- LiPt6Cd in P4/mmm: PET-OMAD-S (machine-learned potential) elastic constant C44 94.69 GPa
- YScLa₂O₆ in P3̄m1: SevenNet-0 (machine-learned potential) elastic constant C44 17.46 GPa, Poisson's ratio (Hill average) 0.417, longitudinal speed of sound in a polycrystal 5.080 km/s, transverse speed of sound in a polycrystal 1.920 km/s, elastic Debye temperature 254.7 K
- InN: GGA-PBEsol (remark: doubtful) elastic constant C44 46.80 GPa, Poisson's ratio (Hill average) 0.327, Vickers hardness (empirical estimate) 7.971 GPa, longitudinal speed of sound in a polycrystal 5.457 km/s, transverse speed of sound in a polycrystal 2.766 km/s, elastic Debye temperature 370.2 K; vs experiment: Vickers hardness 11.2 GPa, Debye temperature 660 K (298 K); InN (P63mc): C44 55 GPa (film, grazing-incidence inelastic x-ray scattering)
- CSi₇ in I4̄2m: PET-MAD-S 1.6 (machine-learned potential) elastic constant C44 89.30 GPa, Poisson's ratio (Hill average) 0.225, Vickers hardness (empirical estimate) 10.90 GPa, longitudinal speed of sound in a polycrystal 8.973 km/s, transverse speed of sound in a polycrystal 5.344 km/s, elastic Debye temperature 683.3 K
- Au₃NiSn₄ in P3̄m1: MACE-MPA-0 (machine-learned potential) elastic constant C44 25.78 GPa
- ordered Ge₀.₂Si₀.₈C in P3m1: PET-OMat-S (machine-learned potential) elastic constant C44 148.4 GPa
- Hg₇Se₂Te₅ in R3m: Stillinger-Weber (force field) elastic constant C44 13.83 GPa, Poisson's ratio (Hill average) 0.346, longitudinal speed of sound in a polycrystal 2.828 km/s, transverse speed of sound in a polycrystal 1.373 km/s, elastic Debye temperature 144.6 K
- TiWC₂ in P4/mmm: SevenNet-0 (machine-learned potential) elastic constant C44 70.13 GPa, Poisson's ratio (Hill average) 0.376, longitudinal speed of sound in a polycrystal 6.729 km/s, transverse speed of sound in a polycrystal 3.001 km/s, elastic Debye temperature 463.1 K
- LiSbS₃ in R3c: PET-OMAD-S+D3(BJ) (machine-learned potential) elastic constant C44 34.06 GPa, Poisson's ratio (Hill average) 0.271, longitudinal speed of sound in a polycrystal 4.840 km/s, transverse speed of sound in a polycrystal 2.714 km/s, elastic Debye temperature 337.2 K
- MgCuO2 in P3m1: MACE-MPA-0 (machine-learned potential) elastic constant C44 24.92 GPa
- TaSi₄C₅ in R3m: PET-MAD-S 1.6 (machine-learned potential) elastic constant C44 109.4 GPa, Poisson's ratio (Hill average) 0.217, longitudinal speed of sound in a polycrystal 8.664 km/s, transverse speed of sound in a polycrystal 5.207 km/s, elastic Debye temperature 768.8 K
- TaRuN₂ in P3̄m1: PET-OMat-S (machine-learned potential) elastic constant C44 126.5 GPa, Poisson's ratio (Hill average) 0.342, longitudinal speed of sound in a polycrystal 5.772 km/s, transverse speed of sound in a polycrystal 2.830 km/s, elastic Debye temperature 432.8 K
- TaSiC₂ in P6₃mc: PET-OMAD-S (machine-learned potential) elastic constant C44 54.76 GPa, Poisson's ratio (Hill average) 0.312, longitudinal speed of sound in a polycrystal 6.346 km/s, transverse speed of sound in a polycrystal 3.318 km/s, elastic Debye temperature 479.8 K
- Nb: r²SCAN elastic constant C44 10.06 GPa, Poisson's ratio (Hill average) 0.444, longitudinal speed of sound in a polycrystal 4.931 km/s, transverse speed of sound in a polycrystal 1.571 km/s, elastic Debye temperature 202.2 K; vs experiment: C44 28.7 GPa (bcc, 298 K), Poisson's ratio 0.4 (bcc, 298 K), longitudinal speed of sound 4.92 km/s (polycrystal, 293 K), transverse speed of sound 2.1 km/s (polycrystal, 293 K), Debye temperature 277 K (calorimetric, low-temperature specific heat)
- SnPbSi₆ in R3m: GGA-PBE elastic constant C44 38.72 GPa
- L12 PdAu₃: GGA-PBE elastic constant C44 40.38 GPa, Poisson's ratio (Hill average) 0.427, longitudinal speed of sound in a polycrystal 3.209 km/s, transverse speed of sound in a polycrystal 1.146 km/s, elastic Debye temperature 150.0 K
- Ta₂WNbP₄ in P3m1: SevenNet-l3i5 (machine-learned potential) elastic constant C44 163.8 GPa
- Pb3C2Ge in P3m1: PET-MAD-S 1.6 (machine-learned potential) elastic constant C44 25.26 GPa
- TiCo6Sn3Si3 in P3m1: PET-OMat-S (machine-learned potential) elastic constant C44 61.38 GPa, Poisson's ratio (Hill average) 0.297, longitudinal speed of sound in a polycrystal 5.794 km/s, transverse speed of sound in a polycrystal 3.116 km/s, elastic Debye temperature 430.4 K
- CsCl-type TiRu: DFT-LDA elastic constant C44 94.22 GPa, Poisson's ratio (Hill average) 0.296, longitudinal speed of sound in a polycrystal 6.729 km/s, transverse speed of sound in a polycrystal 3.622 km/s, elastic Debye temperature 502.1 K
- β-LiPb in Pm3̄m: GGA-PBE elastic constant C44 14.51 GPa, Poisson's ratio (Hill average) 0.323, longitudinal speed of sound in a polycrystal 2.510 km/s, transverse speed of sound in a polycrystal 1.284 km/s, elastic Debye temperature 150.8 K
- TiN, same cell size and shape as HfN: GGA-PBE elastic constant C44 129.0 GPa, Poisson's ratio (Hill average) 0.153, longitudinal speed of sound in a polycrystal 7.291 km/s, transverse speed of sound in a polycrystal 4.666 km/s, elastic Debye temperature 673.1 K; vs experiment: unstrained TiN (cubic, Fm-3m): Poisson's ratio 0.19; unstrained TiN (rock-salt (B1), Fm-3m): Debye temperature 636 K
- rhombohedral Bi₂Se₃: PET-OMat-S+D3(BJ) (machine-learned potential) elastic constant C44 20.86 GPa, Poisson's ratio (Hill average) 0.284
- CaCd₂Sb₂ in P3̄m1: PET-MAD-S 1.6 (machine-learned potential) elastic constant C44 16.84 GPa, Poisson's ratio (Hill average) 0.284, longitudinal speed of sound in a polycrystal 3.474 km/s, transverse speed of sound in a polycrystal 1.909 km/s, elastic Debye temperature 206.4 K